DFT results

r2SCAN, from the optical spectrum predicts that Th6C in #12 has an intraband plasma energy ħω_p of 4.35 eV. r²SCAN gives Li2TlSb in #225 a net magnetization of 0.00 Bohr magnetons per atom. PET-OMAD, anharmonic (SCPH), static frequency at 300 K (on a structure that the potential relaxed and DFT didn't) gives ordered CsK0.5Na1.5As in #166 (temperature: 300) a lowest static optical phonon frequency at Γ (SCPH, ML potential, 300 K) of 27 cm-1. r2SCAN+rVV10, harmonic predicts that GeIr2Se2S in #7 has a r2SCAN+vdW rms vibrational amplitude of Ge per Cartesian direction at 298 K of 0.058 angstrom. r²SCAN gives VNi3 in #194 an average volume per atom of 10.9 Å^3/atom. Experimentally, VNi3 (I4/mmm) has a volume of 11.14 Å³/atom (diffraction). r²SCAN gives Au3NbTe4 in #194 an average volume per atom of 25.2 Å^3/atom. r2SCAN, for the best-conducting or the mean polarisation predicts that D022 TiAl3 in I4/mmm has a lowest plasmon energy (best-conducting or mean polarization) of 16.69 eV. r2SCAN+rVV10 predicts that LuSbO3 in #160 has a calculated band-gap energy of 3.76 eV. r2SCAN, of the electrons alone, at long wavelengths predicts that RbCdScTe3 in #166 has an index of refraction (n) of 2.620 and a linear birefringence of 0.359. HSE06+TS (on r2SCAN+rVV10's structures) predicts that β-vanadium pentoxide (scheme: MBD-FI, parts: layers) has an interlayer binding energy at the HSE06+TS level of 37.3 meV Å⁻². r2SCAN with independent particles and HSE06's gap, at long wavelengths predicts that LiGe2N3 in #36 (gap: HSE06, wavelength: 589, thickness: 500) has a n(0) (IPA) of 2.16 and a Δn(ω→0) in the IPA of 0.056. r2SCAN+rVV10 gives NaAs4O6Br in #12 an E_form of -1.38 eV/atom. Boltzmann equation in PET-MAD, on a structure that the potential relaxed and DFT didn't predicts that ZrIBr in #187 (temperature: 300) has a MLIP-BTE fraction of phonon thermal conductivity arising from intermode tunneling at 300 K of 0.0 %, a Γ_4ph/Γ_total of heat-carrying modes (300 K, BTE, ML potential) of 4 % and a phonon mean free path at 50% cumulative lattice thermal conductivity at 300 K (BTE, machine-learning potential) of 66.2 nm. r2SCAN+rVV10, for the best-conducting or the mean polarisation gives BaIn4Sn4 in #139 (remark: above a zero of ε1 at 0.55 eV that is too damped to count) a lowest plasmon energy (best-conducting or mean polarization) of 11.55 eV. r²SCAN gives LiAu2Ga in Fm-3m (wavelength: 633, thickness: 10) a plasma energy (minimum over polarisation directions) of 8.43 eV, a 633 nm reflectivity of 76 %, a Q_LSP (−ε′/ε″) at 633 nm of 1.52, a L* colour parameter of 83, a CIELAB red–green component of 13 and a b* value of -2. r²SCAN gives SrNi2Ga5 in #71 a net magnetization of 0.00 Bohr magnetons per atom.